RuTa3 in P4/mmm by LDA -> mean atomic volume 16 Å³ per atom
Zn3ZrSc2 in P4/mmm by r2SCAN -> mean atomic volume 18 Å³ per atom
cubic boron nitride, +1.2% [001] uniaxial strain by HISS -> mean atomic volume 6 Å³ per atom; vs experiment: unstrained BN (F-43m): volume = 5.91 Å³/atom (diffraction)
NaLi3Cu4S4 in C2/m by PET-OMat-S+D3(BJ) (machine-learned potential) (remark: doubtful: it relaxed to a cell whose proportions differ from the given one's by over 8%) -> mean atomic volume 14 Å³ per atom
Sr3Ba3P3ICl2 in Cm, ε_biax = -2.4% in the (001) plane by HSE06 -> mean atomic volume 34 Å³ per atom
In4ZrY in F-43m by HSE06 -> mean atomic volume 24 Å³ per atom
zirconium diselenide in R-3m, ε_biax = -1.5% in the (0001) plane by rev-vdW-DF2 -> mean atomic volume 25 Å³ per atom
AlB2-type hafnium diboride in P6/mmm, +2% [1-100] uniaxial strain by rSCAN -> mean atomic volume 10 Å³ per atom; vs experiment: unstrained HfB2 (P6/mmm): volume = 9.90 Å³/atom (diffraction)
PtMo4 in R-3m by PBEsol -> mean atomic volume 15 Å³ per atom
V2ZrBaO8 in P-3m1 by r2SCAN -> mean atomic volume 17 Å³ per atom
FeCeGe3 in I4mm, under 7.5 GPa by LDA -> mean atomic volume 16 Å³ per atom
magnesium telluride in F-43m by r2SCAN+D4 -> mean atomic volume 33 Å³ per atom; vs experiment: MgTe (P63mc): volume = 33.00 Å³/atom (diffraction)
GaAg3Ba2 in Pmm2 by HISS -> mean atomic volume 30 Å³ per atom
In2ZnY3 in P4/mmm by PET-OMat-S (machine-learned potential) -> mean atomic volume 25 Å³ per atom
ordered Ba0.5Sr0.5Ge2As2 in P2/m by vdW-DF3-opt1 -> mean atomic volume 25 Å³ per atom
ordered Mg0.5Cd0.25Hg0.25Te in P3m1 by SevenNet-0+D3(BJ) (machine-learned potential) -> mean atomic volume 34 Å³ per atom
Al4In3P4As3 in R3m by PET-MAD-S 1.6 (machine-learned potential) -> mean atomic volume 24 Å³ per atom
Zn2Ti3Si in P4/mmm by r2SCAN -> mean atomic volume 15 Å³ per atom
NSe in C2/c, at 1 GPa by HSE06+D3(BJ) -> mean atomic volume 16 Å³ per atom
gamma-nickel orthosilicate, ε_biax = +3% in the (111) plane by PET-OMat-S (machine-learned potential) -> mean atomic volume 10 Å³ per atom; vs experiment: unstrained Ni2SiO4 (Fd-3m): volume = 9.30 Å³/atom (296 K, diffraction)
rhombohedral Bi2Te3 in R-3m, -3% uniaxial strain along [11-20] by GFN1-xTB (tight binding) -> mean atomic volume 30 Å³ per atom; vs experiment: unstrained Bi2Te3 (R-3m): volume = 33.95 Å³/atom (diffraction)
NiIrGeSi in Pmc2_1 by r2SCAN -> mean atomic volume 14 Å³ per atom
AgSr2 in I4/mmm by r2SCAN+D4 -> mean atomic volume 37 Å³ per atom
Pt2PdSb2 in R-3m, +1% [1-100] uniaxial strain by PBEsol -> mean atomic volume 20 Å³ per atom